Ge4 Ti1 V1 (No. 22), -1.6% equibiaxial strain in (001) by PBEsol -> longest distance from V to its first shell of neighbours 2.782 Å, strain normal to the (001) plane 0.828 %
Br4 P4 V5 (No. 8), +2% equibiaxial strain in (001) by PBE -> lattice constant a 12.26 Å, lattice constant b 6.888 Å, lattice constant c 8.483 Å, density 4.585 g/cm³, mean distance to the nearest neighbour 2.403 Å, shortest distance from P to its first shell of neighbours 2.265 Å
Al2 Ga1 In1 N4 (No. 6) by PBE -> hole mass (harmonic mean over directions) 0.561 m_e
Al1 P1 S2 Te2 (No. 5), +3% equibiaxial strain in (001) by PBE+D3 -> energy relative to the unstrained cell 1.494 meV/atom, mean in-plane stress, positive in tension 0.278 GPa
Ru1 Si2 (No. 225) by LDA -> lowest optical phonon at the zone centre (negative if imaginary) 267.1 cm⁻¹
silver (No. 225) by PBE -> bulk modulus 92 GPa [observed: bulk modulus 101.2 GPa (single crystal, from literature single-crystal elastic constants)]
Cd5 S1 Se7 Zn3 (No. 160), -1.2% equibiaxial strain in (0001) by PET-OMat-S (machine-learned potential) -> energy relative to the unstrained cell 2.128 meV/atom, mean in-plane stress, positive in tension -1.065 GPa
Co1 Hf1 Ni2 Si4 (No. 6), +1% axial strain in the [100] direction by PBEsol -> density of states within about 0.2 eV of the Fermi level 0.436 states/eV per atom, energy relative to the unstrained cell 0.341 meV/atom, uniaxial stress, positive in tension 1.032 GPa
Au1 V1 Zn2 (No. 123), using the MnAuZn2 cell parameters by PBEsol -> density of states within about 0.2 eV of the Fermi level 0.554 states/eV per atom, mean Fermi velocity 4.127 10⁵ m/s
Ir11 Ni1 (No. 187), at 2 GPa by optB88-vdW -> density of states within about 0.4 eV of the Fermi level 1.296 states/eV per atom
rutile-type tantalum dioxide, at 3 GPa by PBEsol -> change in volume -1.061 %
LaScTa2S8 (Cm) by r2SCAN+rVV10 -> formation energy -1.5 eV per atom
Ba2 O9 Sn3 Sr1 (No. 10), using the Ba2SrTi3O9 cell parameters by vdW-DF-cx (remark: doubtful) -> hole mass (harmonic mean over directions) 1.045 m_e
RuCo3Si8 (Cmmm) by PBEsol -> volume 13 Å³ per atom
aluminum niobate (No. 14) by PBEsol -> lattice constant a 4.811 Å, lattice constant b 4.863 Å, lattice constant c 4.817 Å, density 5.421 g/cm³, mean distance to the nearest neighbour 1.916 Å, β of the conventional cell 91.78 °
Ga3 In1 Se3 Te1 (No. 156), sheared by +3.6% between the [1-100] and [11-20] axes by HSE03 -> calculated smallest direct gap 0.802 eV
WMoSSe3 (P3m1) by r2SCAN (remark: doubtful: it includes the strain energy of another functional's geometry) -> formation energy -0.7 eV per atom
NiSc2SnO6 (P-6m2) by CHGNet 0.3.0 (machine-learned potential) -> elastic constant C11 206.4 GPa, elastic constant C12 209.6 GPa, elastic constant C13 111.5 GPa, elastic constant C33 199.4 GPa, elastic constant C44 48.61 GPa
WMo4 (R-3m) by PBE -> density of states within about 0.2 eV of the Fermi level 0.829 states/eV per atom
Cu1 Ga1 Si1 (No. 129) by PBE -> density of states within about 0.2 eV of the Fermi level 0.285 states/eV per atom
C1 Hf4 N4 Zr1 (No. 160), +1% equibiaxial strain in (0001) by LDA -> density of states within about 0.2 eV of the Fermi level 0.306 states/eV per atom
Ba1 Hf2 O6 Pb1 (No. 123) by LDA+U (remark: doubtful) -> hole mass (harmonic mean over directions) 1.481 m_e
B1 C3 Co1 Sc3 (No. 8) by LDA (remark: doubtful: it includes the strain energy of another functional's geometry) -> formation energy -0.5 eV per atom
wurtzite InP (P63mc), -1% biaxial strain in the (11-20) plane by mBJ -> calculated smallest direct gap 1.758 eV [observed: InP (P63mc): band gap 1.42 eV (nanostructure, 300 K, photoluminescence)]